DFT-LDA gives GeCO4 (P4/nbm) a volume per atom of 7.3 A^3/atom.
Tersoff (force field) predicts that C3Si (P-4m2) has a volume per atom of 8.8 A^3/atom.
PET-OMat-S (machine-learned potential) predicts that RhAl (P-6m2) has a volume per atom of 14.2 A^3/atom.
PET-OMat-S (machine-learned potential) gives orthorhombic lutetium chromite ((001) in-plane biaxial strain of +2%) (remark: not the ground state) a volume per atom of 11.2 A^3/atom.
GFN1-xTB (tight binding) gives orthorhombic nickel monosilicide (Pnma) ((001) in-plane biaxial strain of +1.6%) (remark: doubtful: it relaxed to a cell whose proportions differ from the given one's by over 8%) a volume per atom of 14.1 A^3/atom. In the lab, unstrained NiSi (Pnma) shows a volume of 12.10 Å³/atom (diffraction).
DFT (PBEsol) predicts that Ga3AlO6 (Cm) (-1.5% biaxial strain in the (001) plane) has a volume per atom of 10.0 A^3/atom.
PET-MAD-S 1.6 (machine-learned potential) gives InScN2 (P3m1) a volume per atom of 15.0 A^3/atom.
optB88-vdW predicts that 3R-molybdenum ditelluride (R3m) has a volume per atom of 27.2 A^3/atom. Experiment gives MoTe2 (P63/mmc) a volume of 24.96 Å³/atom (diffraction).
MACE-MPA-0 (machine-learned potential) gives ScMnNi4In2 (R-3m) a volume per atom of 14.8 A^3/atom.
GFN1-xTB (tight binding) predicts that Al12Sb3PAs8 (Cm) ((001) in-plane biaxial strain of +1.5%) has a volume per atom of 22.7 A^3/atom.
MACE-MPA-0 (machine-learned potential) predicts that FeCoNi2 (Cm) ((001) in-plane biaxial strain of +3%) has a volume per atom of 11.5 A^3/atom.
PET-MAD-S 1.6+D3(BJ) (machine-learned potential) predicts that InAlSb2 (R3m) has a volume per atom of 31.6 A^3/atom.
PET-MAD-S 1.6+D3(BJ) (machine-learned potential) gives mercury thiogallate (Ama2) a volume per atom of 22.5 A^3/atom. As measured, HgGa2S4 (I-4) has a volume of 22.21 Å³/atom (diffraction).
MACE-MPA-0 (machine-learned potential) predicts that In2GaPAs2 (Imm2) ((100) in-plane biaxial strain of +1.5%) has a volume per atom of 27.1 A^3/atom.
PET-MAD-S 1.6 (machine-learned potential) gives Pb3HgSe4 (R-3m) a volume per atom of 28.1 A^3/atom.
revPBE+D3(BJ) predicts that AuBiCl4 (Cmmm) (under 1.5 GPa) has a volume per atom of 27.1 A^3/atom.
MACE-MPA-0 (machine-learned potential) predicts that Hf2PtNiSn2 (R3m) ((0001) in-plane biaxial strain of -1.5%) has a volume per atom of 19.9 A^3/atom.
PET-MAD-S 1.6 (machine-learned potential) predicts that K2TaVO6 (P4/mmm) has a volume per atom of 11.9 A^3/atom.
DFT (PBEsol) predicts that GePbCSn (P3m1) has a volume per atom of 22.0 A^3/atom.
PBE+D3 gives Al2B2N3Sb (Pmm2) a volume per atom of 14.5 A^3/atom.
PET-MAD-S 1.6 (machine-learned potential) gives AlVGe2 (R3m) a volume per atom of 18.8 A^3/atom.
SevenNet-0 (machine-learned potential) predicts that Sc3InN4 (C2/m) has a volume per atom of 11.8 A^3/atom.
DFT (r2SCAN) gives rocksalt scandium monosulfide (Fm-3m) ((111) in-plane biaxial strain of +4.5%) a volume per atom of 18.5 A^3/atom. In experiments on unstrained ScS (Fm-3m), the volume is 17.23 Å³/atom (diffraction).
DFT (PBEsol) predicts that PtPdGe2 (P21) has a volume per atom of 15.7 A^3/atom.